fresnoite-type Ba2VSi2O8: theory against experiment

### Volume
| source | value | notes |
|---|---|---|
| DFT (r2SCAN) | 14.54 Å³/atom | calculated |
| r2SCAN+U | 14.55 Å³/atom | calculated |
| PBE+U | 15.06 Å³/atom | calculated |
| lab | 14.53 Å³/atom | diffraction |

### Lattice constant a
| source | value | notes |
|---|---|---|
| PBE+U | 8.592 Å | calculated |
| lab | 8.483 Å | diffraction |

### Lattice constant c
| source | value | notes |
|---|---|---|
| PBE+U | 5.302 Å | calculated |
| lab | 5.25 Å | diffraction |